Computed values

Compound & Space group & System & Method & Remark & Result & measured \\
\hline
ordered SnPtS3.5Se0.5 & Cm & - & PET-OMAD-S (machine-learned potential) & - & volume per atom 22.2 Å3/atom & - \\
ordered Mg0.5Zn0.5Cl2 & P-4m2 & - & LDA & - & conduction-band effective mass 0.41 m_e & - \\
cubic perovskite calcium titanate & - & - & PBE & - & G_VRH 103.8 GPa; Hill-averaged Young's modulus 259.9 GPa; elastic tensor component C11 331.7 GPa; elastic tensor component C12 96.73 GPa; elastic tensor component C44 95.49 GPa & CaTiO3 (Pnma): shear modulus = 105.5 GPa (polycrystal, pulse-echo ultrasonics) \\
Ba2BiTaO6 & P4/mmm & - & PBE & - & volume per atom 16.5 Å3/atom & - \\
PbCoSO & Cmcm & - & PBE & - & formation enthalpy -0.52 eV per atom & - \\
ruthenium cobalt iridium silicide RuCo2IrSi8 & R3m & - & PBE & - & volume per atom 14.1 Å3/atom & - \\
iron cadmium oxide Fe5CdO8 & F-43m & at 6 gigapascals & LAK & - & density of electronic states g(E) within roughly 0.4 eV on either side of the Fermi level 0.318 states/eV per atom; spin polarization near the Fermi level -50.34 %; maximum atom-resolved spin moment 4.003 μB & - \\
indium aluminum antimonide In2AlSb3 & I-4m2 & biaxially strained by +0.5% in the (001) plane & PBEsol & - & volume per atom 32.9 Å3/atom & - \\
calcium zinc oxide CaZn2O3 & P3m1 & - & SevenNet-0 (machine-learned potential) & without LO-TO splitting & highest optical phonon frequency at Γ 560 cm⁻¹ & - \\
ordered W0.25Mo0.75S2 & Imm2 & - & r²SCAN+rVV10 & - & theoretical E_gap 0.88 eV & - \\
ordered PbS0.6Te0.4 & R-3m & biaxially strained by -0.8% in the (0001) plane & PBE & - & theoretical E_gap 0.49 eV & - \\
ZnHfF6 & Fm-3m & -1.2% biaxial strain in the (110) plane & PBE & - & strain-induced change in total energy 1.881 meV/atom; average in-plane stress (σ_xx + σ_yy)/2 (tensile > 0) -1.504 GPa & - \\
cubic perovskite cesium germanium chloride & - & - & PBEsol & - & volume per atom 28.3 Å3/atom & - \\
yttrium vanadium oxide YVO3 & Pm-3m & - & PET-OMat-S (machine-learned potential) & not the ground state & volume per atom 11.8 Å3/atom & YVO3 (Pnma): volume = 11.14 Å³/atom (diffraction) \\
ordered Cd0.25Zn0.75O & Amm2 & - & r2SCAN & - & volume per atom 13.5 Å3/atom & - \\
lead tin oxide PbSnO2 & P2_1/m & - & PBE+D3(BJ) & - & volume per atom 18.9 Å3/atom & - \\
CaCdSi2O6 & C2/c & with the lattice vectors of CaZnSi2O6 & r2SCAN & - & lowest zone-center optical phonon frequency (negative if imaginary) 56.40 cm⁻¹; relative permittivity ε_r (electronic contribution, averaged over directions) 3.089; mean long-wavelength refractive index 1.758 & - \\
Ag4AsF & R-3m & - & PBE & - & volume per atom 18.1 Å3/atom & - \\
ordered MoGe0.5Si1.5 & Amm2 & - & BLYP & - & lowest zone-center optical phonon frequency (negative if imaginary) 160.5 cm⁻¹ & - \\
tin & P6_3/mmc & - & PBEsol & - & density of electronic states g(E) within roughly 0.2 eV on either side of the Fermi level 0.047 states/eV per atom; E − E(diamond structure) 6.11 meV/atom & - \\
B20 osmium monosilicide & - & - & MACE-MPA-0 (machine-learned potential) & - & lowest zone-center optical phonon frequency (negative if imaginary) 85.83 cm⁻¹ & - \\
ordered Mg0.25Cd0.25Zn0.5O & Amm2 & - & PBEsol & - & volume per atom 13.5 Å3/atom & - \\
B1 zinc oxide & - & - & HSE06 & - & theoretical E_gap 2.67 eV & ZnO (P63mc): band gap = 3.35 eV (300 K) \\
Ru-Ga compound Ru2Ga & Cmmm & - & PBEsol & doubtful & formation enthalpy 0.18 eV per atom & - \\